[PBE0@PBE] ordered K0.5Na0.5LiSe [P4mm], -2% isotropic strain within the (001) plane: calculated bandgap energy = 3.72 eV
[HSE06 hybrid DFT] Si3GeSn2 [Imm2]: calculated bandgap energy = 0.79 eV
[HSE03] TiCuAl intermetallic [P3m1]: calculated bandgap energy = 0.00 eV
[rSCAN] NbSSe [R3m]: calculated bandgap energy = 0.00 eV
[GFN1-xTB (tight binding)] GeSi6C [P1], in the SnSi6C lattice: calculated bandgap energy = 0.00 eV
[revPBE] cubic RbMgF3: calculated bandgap energy = 7.15 eV
[GW (G0W0 from PBE)] Ca3SbN [Pm-3m], +1% uniaxial strain along [110]: calculated bandgap energy = 0.81 eV
[DFT (PBE)] Cu6PtGa intermetallic [P4/mmm], -2% isotropic strain within the (110) plane: calculated bandgap energy = 0.00 eV
[HSEsol] ordered W0.75Mo0.25SSe [P3m1]: calculated bandgap energy = 1.22 eV
[DFT (PBE)] Ni4AuCuSn2 intermetallic [Amm2]: calculated bandgap energy = 0.00 eV
[HSE06@PBE] ZrNCl, ultrathin sheet: calculated bandgap energy = 3.15 eV
[HSE06 hybrid DFT] cubic LaAlO3, -2% isotropic strain within the (001) plane: calculated bandgap energy = 4.42 eV; vs lab value: unstrained LaAlO3 (perovskite, R-3c): band gap 5.6 eV
[HSE06 hybrid DFT] CdI2-type HfSe2, +1.5% isotropic strain within the (0001) plane: calculated bandgap energy = 0.97 eV; vs lab value: unstrained HfSe2 (1T octahedral layered, P-3m1): band gap 1.13 eV
[HSEsol] WTi3Se2Te6 [P3m1], in the WMo3Se2Te6 lattice: calculated bandgap energy = 0.00 eV
[HSEsol] lithium hafnium phosphide Li5HfP3 [C2/c]: calculated bandgap energy = 1.58 eV
[HSE06 hybrid DFT] InGaSSe [P-6m2]: calculated bandgap energy = 1.45 eV
[HSE06@PBE] gallium nitride GaN, ultrathin sheet: calculated bandgap energy = 3.42 eV
[PBE0@PBE] NaH2AlCO5 [Imma], +2% [001] uniaxial strain: calculated bandgap energy = 7.90 eV
[rSCAN] beta-Li3PO4, +2.4% [001] uniaxial strain: calculated bandgap energy = 6.45 eV; vs lab value: unstrained Li3PO4 (Pnma): optical gap 8.16 eV (single crystal, 293 K, optical absorption edge at K = 100 cm-1)
[DFT (PBEsol)] Rb4PtPd intermetallic [R-3m]: calculated bandgap energy = 0.97 eV
[PBE+D3(BJ)] CuAlCl2Br2 [Cm], [010] axis strained by +2%, remaining dimensions unchanged: calculated bandgap energy = 1.52 eV; vs lab value: unstrained CuAlCl2Br2 (alloy, P-42c): optical gap 4.39 eV (diffuse reflectance onset)
[DFT (PBE)] ordered Ba0.5Sr0.5Zr0.5Ti0.5O3 [F-43m]: calculated bandgap energy = 2.36 eV
[PW91] HfSnGe2O8 [I-4]: calculated bandgap energy = 2.49 eV
[DFT-LDA] Nb2CN [P4/mmm]: calculated bandgap energy = 0.00 eV